Computed values

In experiments on PtNi3 (Pm-3m), a = 3.65 Å (L1_2). According to r2SCAN meta-GGA, L12 PtNi3 [Pm-3m] has a lattice parameter a of 3.623 Å, a ρ of 12.96 g/cm³, an average distance from each atom to its closest neighbor of 2.562 Å and an average distance d_avg from Ni to the 12 nearest atoms of 2.562 Å.
According to r2SCAN meta-GGA, Al2PAs [P-4m2] (under 8 GPa pressure) has a lattice parameter a of 3.836 Å, a length of lattice vector c of 5.422 Å, a ρ of 3.326 g/cm³, an average distance from each atom to its closest neighbor of 2.336 Å, a minimum first-shell coordination distance d_min of P of 2.322 Å and a distance from P to its farthest first-shell neighbor of 2.322 Å.
As measured, Bi2SiO5 (Cmc21) has a = 15.19, c = 5.314 Å (on the paper's own axes). At the GGA-PBEsol level, orthorhombic Bi2SiO5 [Cmc2_1] shows a lattice parameter a of 15.17 Å, a lattice parameter b of 5.481 Å, a length of lattice vector c of 5.327 Å, a ρ of 7.888 g/cm³ and an average distance from each atom to its closest neighbor of 1.904 Å.
According to r2SCAN meta-GGA, CoAl2 [Fm-3m] has a lattice parameter a of 5.614 Å, a ρ of 4.239 g/cm³, an average distance from each atom to its closest neighbor of 2.431 Å and an average distance d_avg from Co to the 8 nearest atoms of 2.431 Å.
According to r2SCAN meta-GGA, Ba2IrCu [R3m] has a lattice parameter a of 4.389 Å, a length of lattice vector c of 25.45 Å, a ρ of 6.224 g/cm³, an average distance from each atom to its closest neighbor of 2.887 Å, a minimum first-shell coordination distance d_min of Ba of 3.240 Å and a distance from Ba to its farthest first-shell neighbor of 3.242 Å.
According to r2SCAN meta-GGA, Ti6TaMoGe4 [C2/m] has a lattice parameter a of 8.446 Å, a lattice parameter b of 7.025 Å, a length of lattice vector c of 6.706 Å, a ρ of 7.512 g/cm³, an average distance from each atom to its closest neighbor of 2.690 Å and a lattice angle β of the conventional cell of 108.3 degrees.
At the r2SCAN meta-GGA level, Mg2OS [Pmmn] (under 4 GPa pressure) shows a lattice parameter a of 3.463 Å, a lattice parameter b of 3.954 Å, a length of lattice vector c of 7.757 Å, a ρ of 3.023 g/cm³, an average distance from each atom to its closest neighbor of 2.121 Å and a minimum first-shell coordination distance d_min of S of 2.502 Å.
At the GGA-PBEsol level, Hg4S3Se [Pmn2_1] shows a lattice parameter a of 8.403 Å, a lattice parameter b of 7.275 Å, a length of lattice vector c of 6.857 Å, a ρ of 7.745 g/cm³ and an average distance from each atom to its closest neighbor of 2.555 Å.
At the r2SCAN meta-GGA level, InAuNiSn [P3m1] (+1.5% (11-20) biaxial strain) shows a lattice parameter a of 4.179 Å, a length of lattice vector c of 5.316 Å, a ρ of 10.29 g/cm³, an average distance from each atom to its closest neighbor of 2.637 Å, a minimum first-shell coordination distance d_min of In of 2.663 Å and a distance from In to its farthest first-shell neighbor of 2.827 Å.
In the lab, Sn (I41/amd) shows a = 5.83, c = 3.182 Å (β-Sn, polycrystal, matrix phase in melt-spun Sn-3.5Ag alloy, X-ray diffraction) and a density of 7.3 g/cm³ (white tin, 293 K). At the r2SCAN meta-GGA level, β-Sn [I4_1/amd] shows a lattice parameter a of 5.866 Å, a length of lattice vector c of 3.205 Å, a ρ of 7.150 g/cm³, an average distance from each atom to its closest neighbor of 3.040 Å, a minimum first-shell coordination distance d_min of Sn of 3.040 Å and a distance from Sn to its farthest first-shell neighbor of 3.205 Å.
According to r2SCAN meta-GGA, Sc4AsSb2Bi [P2/m] has a lattice parameter a of 7.113 Å, a lattice parameter b of 4.099 Å, a length of lattice vector c of 7.146 Å, a ρ of 5.972 g/cm³, an average distance from each atom to its closest neighbor of 2.864 Å and a lattice angle β of the conventional cell of 109.3 degrees.
According to r2SCAN meta-GGA, Ta3NbW4 [Cmmm] has a lattice parameter a of 6.450 Å, a lattice parameter b of 9.135 Å, a length of lattice vector c of 4.558 Å, a ρ of 16.95 g/cm³ and an average distance from each atom to its closest neighbor of 2.791 Å.